First-principles data

compound & space group & theory & mean atomic volume [Å3/atom] & lab value \\
\hline
CrO24P6Sb2Ti3 & P1 & r2SCAN+U & 13.0 & - \\
silver sulfate (Ag2SO4) & Fd-3m & DFT-r2SCAN & 12.5 & Ag2SO4 (Fddd): volume 13.40 Å³/atom (diffraction) \\
sodium indium aluminum chloride NaIn2AlCl6 & P-3m1 & r2SCAN+rVV10 & 26.9 & - \\
Nd3Ir4Sn13 intermetallic & Pm-3n & DFT-r2SCAN & 23.3 & - \\
CeCu3Mn4O12 & Im-3 & r2SCAN+U & 9.8 & - \\
magnesium palladium antimonide Mg2Pd5Sb2 & P4/mmm & DFT-r2SCAN & 18.6 & - \\
RhPt2Sn4 intermetallic & C2/m & DFT-r2SCAN & 21.1 & - \\
Ru3Ir5 intermetallic & Pmm2 & DFT-r2SCAN & 14.0 & - \\
PaIBr2 & Imm2 & r2SCAN+rVV10 & 36.3 & - \\
barium silver manganese selenide BaAgMnSe3 & P2_1/m & DFT-r2SCAN & 24.9 & - \\
actinium molybdenum oxide Ac5Mo2O12 & C2/m & r2SCAN+U & 16.9 & - \\
vanadium disulfide (VS2) & C2/m & r2SCAN+rVV10 & 18.1 & - \\
sodium silver plutonium bromide Na2AgPuBr8 & P2/m & r2SCAN+rVV10 & 30.4 & - \\
CsK2SrCl5 & Immm & r2SCAN+rVV10 & 35.0 & - \\
Y2Pt2Zn intermetallic & Immm & DFT-r2SCAN & 20.5 & - \\
Nb14WGa intermetallic & P4/mmm & DFT-r2SCAN & 17.7 & - \\
KNbOCl4 & C2 & r2SCAN+rVV10 & 23.6 & - \\
MnPd3Pt2 intermetallic & Cmmm & DFT-r2SCAN & 14.9 & - \\
barium rhodium antimonide BaRh2Sb2 & P4/nmm & DFT-r2SCAN & 23.2 & - \\
Y2Ru intermetallic & P-62m & DFT-r2SCAN & 23.9 & - \\
Cr2Cu5O18P4 & C2/m & r2SCAN+U & 10.9 & - \\
WMo2 intermetallic & P-1 & DFT-r2SCAN & 15.7 & - \\
lanthanum nickel platinum nitride La2NiPtN & P4/mmm & DFT-r2SCAN & 19.7 & - \\
In4SnBi4 intermetallic & I4/m & r2SCAN+rVV10 & 28.7 & - \\
Ni5ZnAl2 intermetallic & I4/mmm & DFT-r2SCAN & 11.3 & - \\
potassium silver niobium oxide K2AgNbO4 & I-4 & DFT-r2SCAN & 17.9 & - \\
cesium thallium iron chloride Cs3TlFe2Cl8 & C2 & r2SCAN+U+rVV10 & 32.4 & - \\
AgCdBr3 & P21/m & r2SCAN+rVV10 & 27.1 & - \\
Ba3CaFe2O9 & P63/mmc & r2SCAN+U & 13.8 & - \\
Fr2YAgI6 & Fm-3m & r2SCAN+rVV10 & 43.1 & - \\
Ba3GeN & C2/m & r2SCAN+rVV10 & 32.9 & - \\
SrZnIn intermetallic & P6_3/mmc & DFT-r2SCAN & 27.5 & - \\